Simulation summary

LDA gives B4 MgO (+1.6% uniaxial strain parallel to [11-20]) a mean clamped-ion dielectric constant of 3.051. In the lab, unstrained MgO (cubic, Fm-3m) shows an electronic permittivity of 2.964.

PBEsol+D3(BJ) predicts that Li₃TaO₄ (Pmn2₁, no. 31) has a mean clamped-ion dielectric constant of 3.188 and an isotropically averaged refractive index n(λ → ∞) of 1.785.

PBE gives MgCdZnO3 (Imm2) (+3% uniaxial strain along [100]) (remark: doubtful) a mean clamped-ion dielectric constant of 5.038 and an isotropically averaged refractive index n(λ → ∞) of 2.244.

PBEsol gives Y₂GaN₃ (I4/mmm, no. 139) (remark: doubtful) a mean clamped-ion dielectric constant of 11.92 and an isotropically averaged refractive index n(λ → ∞) of 3.453.

PW91 gives zinc-blende GaN (F-43m) a mean clamped-ion dielectric constant of 6.154, an isotropically averaged refractive index n(λ → ∞) of 2.481 and a double refraction (ne − no) of 0.000. When it is measured, the electronic permittivity is 5.35 (zinc blende, single crystal, 300 K) and the refractive index is 2.3 (zincblende, at 1550 nm).

LDA predicts that ScInGaN3 (Imm2) has a mean clamped-ion dielectric constant of 6.952 and an isotropically averaged refractive index n(λ → ∞) of 2.637.

PBE predicts that Ga₂Al₃As₅ (I-4m2, no. 119) (remark: doubtful) has a mean clamped-ion dielectric constant of 11.47 and an isotropically averaged refractive index n(λ → ∞) of 3.387.

PBEsol predicts that diamond (C) has a mean clamped-ion dielectric constant of 5.873, an isotropically averaged refractive index n(λ → ∞) of 2.424 and a double refraction (ne − no) of 0.000. In the lab, C (Fd-3m) shows an electronic permittivity of 5.7 and a refractive index of 2.419 (diamond, at 589 nm, yellow light). In the lab, C (graphite, P63/mmc) shows a size of the birefringence of 0.5 (single crystal).

r2SCAN gives Ba₂HfPbO₆ (I4/m, no. 87) a mean clamped-ion dielectric constant of 4.747, an isotropically averaged refractive index n(λ → ∞) of 2.179 and a double refraction (ne − no) of 0.020.

PBE gives TiGeO₄ (Cmmm, no. 65) (+1% biaxial strain parallel to (100)) (remark: doubtful) a mean clamped-ion dielectric constant of 6.124.

BLYP predicts that Cs₂GeF₆ (Fm-3m, no. 225) has a mean clamped-ion dielectric constant of 2.073, an isotropically averaged refractive index n(λ → ∞) of 1.440 and a double refraction (ne − no) of 0.000.

r2SCAN gives InPbI3 (Cmcm) a mean clamped-ion dielectric constant of 6.399 and an isotropically averaged refractive index n(λ → ∞) of 2.530.